Calculated properties

1. rock-salt yttrium monoselenide (#225): AM05 density of electronic states g(E) within roughly 0.2 eV on either side of the Fermi level 0.488 states/eV per atom, ⟨vF⟩ 8.628 10⁵ m/s
2. antiperovskite InNSc3 (#221): GGA-PBEsol mean atomic volume 17.3 Å3/atom; vs experimental value: volume = 17.60 Å³/atom (diffraction)
3. B2 cobalt aluminide (#221): r2SCAN meta-GGA room-temperature resistivity 3.5 μΩ·cm; vs experimental value: resistivity = 16.6 μΩ cm
4. defect chalcopyrite cadmium indium selenide: PBE0@PBE calculated Eg (direct) 2.344 eV; vs experimental value: smallest direct gap = 1.49 eV (β, absorption edge)
5. cubic sodium antimonide (#225): DFT-LDA mean atomic volume 24.5 Å3/atom; vs experimental value: Na3Sb (P63/mmc): volume = 29.48 Å³/atom (diffraction)
6. Si3Sn (#156): RPBE enthalpy of formation 0.15 eV/atom
7. TaW3 (#65): GGA-PBEsol polycrystalline shear wave velocity 2.643 km s⁻¹, Debye temperature ΘD from the average sound velocity 348.2 K
8. hexagonal titanium diboride, pressurized to 3 GPa: GGA-PBEsol a-axis length 3.008 Å, lattice parameter c 3.170 Å, ρ_calc 4.646 g/cm^3, mean nearest-neighbour distance 1.941 Å, d_min(Ti–first shell) 2.351 Å, maximum distance from Ti to its first-shell neighbors 2.351 Å; vs experimental value: TiB2 (P6/mmm) at ambient pressure: density = 4.5 g/cm³ (pore-free); TiB2 (hexagonal, P6/mmm) at ambient pressure: a = 3.028 Å
9. CdS (cadmium sulfide) (#194): PBE+D3(BJ) calculated Eg (direct) 0.563 eV; vs experimental value: CdS (P63mc): band gap = 2.42 eV (bulk)
10. SrMg2Sb2 (P-3m1), +2% biaxial strain in the (0001) plane: HSE06@PBE calculated Eg (direct) 1.756 eV
11. In2AlP3 (I-4m2): GGA-PBEsol polycrystalline shear wave velocity 2.959 km s⁻¹, Debye temperature ΘD from the average sound velocity 342.7 K
12. MgO (Fm-3m): PET-OMAD-S (machine-learned potential) κl,avg (300 K) 45.84 W m⁻¹ K⁻¹, direction-averaged lattice contribution to the thermal conductivity at room temperature with every element isotopically pure 52.88 W m⁻¹ K⁻¹; vs experimental value: thermal conductivity = 42 W/(m K) (298 K)
13. C (Fd-3m), at 6 GPa: GW (G₀W₀@PBE) calculated Eg (direct) 7.481 eV; vs experimental value: C (diamond, Fd-3m) at ambient pressure: smallest direct gap = 7.3 eV (Γ25'v to Γ15c)
14. B2 ruthenium monosilicide, under uniaxial strain of +1.5% in the [110] direction: r2SCAN meta-GGA (remark: doubtful) density of electronic states g(E) within roughly 0.2 eV on either side of the Fermi level 0.101 states/eV per atom
15. AgPt (#164): GGA-PBEsol Voigt–Reuss–Hill shear modulus 62.13 GPa, aggregate Young's modulus Y (VRH) 168.3 GPa, c11 323.6 GPa, c12 152.4 GPa, c13 124.9 GPa, c33 293.4 GPa
16. CdPb2Te3 (#164): HSEsol calculated Eg (direct) 1.141 eV
17. BGa3P4 (#215): GGA-PBE enthalpy of formation -0.27 eV/atom
18. Mo2Ti (#164): r2SCAN meta-GGA Debye temperature ΘD from the average sound velocity 385.2 K
19. CaSb2Zn2 (#164), under biaxial strain of +2% in the (0001) plane, other dimensions fixed: GGA-PBEsol calculated band-gap energy 0.00 eV; vs experimental value: unstrained CaSb2Zn2 (P-3m1): band gap = 0.26 eV (polycrystal, thermal gap from the Seebeck maximum)
20. Br3CsHg (#221): GGA-PBEsol calculated band-gap energy 0.00 eV; vs experimental value: Br3CsHg (trigonal noncentrosymmetric, P32): band gap = 3.0 eV (powder, UV-vis diffuse reflectance)
21. sphalerite (zinc sulfide), pressurized to 2.5 GPa: GGA-PBEsol K0 91 GPa; vs experimental value: ZnS (F-43m) at ambient pressure: bulk modulus = 77.1 GPa
22. delafossite CuAlO2 (R-3m), -0.5% biaxial strain in the (0001) plane: PBEsol+D3 calculated Eg (direct) 2.580 eV
23. GeSi3 (#115): GGA-PBEsol a-axis length 3.880 Å, lattice parameter c 5.485 Å, ρ_calc 3.155 g/cm^3, mean nearest-neighbour distance 2.368 Å
24. MoZn3 (P63/mmc): GGA-PBEsol room-temperature resistivity 17.2 μΩ·cm
25. Cu3Pt (#221), pressurized to 3 GPa: PW91 mean atomic volume 12.7 Å3/atom
26. Ge2RuW (#225): GGA-PBEsol c44 32.11 GPa, isotropically averaged Drude plasma energy 6.190 eV, orientation-averaged ρλ product 6.199 10⁻¹⁶ Ω m², isotropic Poisson ratio (VRH) 0.402, aggregate compressional wave velocity VP 4.790 km s⁻¹, polycrystalline shear wave velocity 1.939 km s⁻¹
27. Al (aluminum), pressurized to 5 GPa: GGA-PBEsol calculated band-gap energy 0.00 eV; vs experimental value: Al (Fm-3m) at ambient pressure: band gap = 0 eV (a metal, no gap)
28. WNbCSi (P3m1): WC mean atomic volume 13.1 Å3/atom
29. AlInP2 (#115), (100) plane strained biaxially by +1.6%: GW (G₀W₀@PBEsol) calculated Eg (direct) 2.140 eV; vs experimental value: In0.5Al0.5P (zincblende random alloy, F-43m): smallest direct gap = 2.6 eV (film, low-temperature optical absorption)
30. CHf2N (#187): GGA-PBE density of electronic states g(E) within roughly 0.2 eV on either side of the Fermi level 0.221 states/eV per atom
31. Ga2LuNi2 (#139): SCAN (remark: doubtful: it includes the strain energy of another functional's geometry) enthalpy of formation -0.58 eV/atom
32. diamond cubic tin, under uniaxial strain of +1% in the [111] direction: revPBE+SOC density of electronic states g(E) within roughly 0.2 eV on either side of the Fermi level 0.064 states/eV per atom